First-principles data

compound; space group; system; theory; remark; calculated electronic band gap [eV]; measured
trigonal MgZn2O3; P3m1, trigonal; P3m1 atomic arrangement with 17% mixed pairs; DFT (PBE); -; 1.19; MgZn2O3 (alloy, P63mc): band gap 3.99 eV (film, optical transmission)
ZB InP; -; -; RPBE; -; 0.44; band gap 1.35 eV (300 K)
rhombohedral Ag4S3; R-3m, rhombohedral; -; WC; -; 0.00; -
SrNbO3; P4/mbm; on the lattice of SrRuO3; DFT (LDA); -; 0.00; -
ZnTiCO; R3m; -; DFT (r2SCAN); -; 0.19; -
hexagonal GaP; P6_3mc, hexagonal; in the InP lattice; DFT (LDA); -; 0.00; unstrained GaP (cubic (Td)): band gap 2.35 eV (single crystal, indirect)
monoclinic ZrTiPd2Si4; Pm, monoclinic; applied [010]–[001] shear of +1.5%; DFT (PBEsol); -; 0.00; -
CdZn2O3; I-4m2; +1.5% biaxial strain in the (001) plane, other dimensions held; DFT (PBEsol); doubtful: the gap is so narrow that the bands may be crossed or inverted; 0.07; -
orthorhombic ZrP2S6; Fdd2, orthorhombic; (100) plane strained biaxially by -1.2%; HSE06@PBE; -; 3.23; -
trigonal In3GaTe2S2; P3m1, trigonal; (0001) plane strained biaxially by +0.75%; PBE+D3; -; 0.45; -
NbTi3C4; Pmmm; +2.4% biaxial strain in the (001) plane, other dimensions held; DFT (PBE); -; 0.00; -
cubic PbTiO3; -; starting from the Pm-3m structure; GW (G0W0@PBE); -; 2.83; -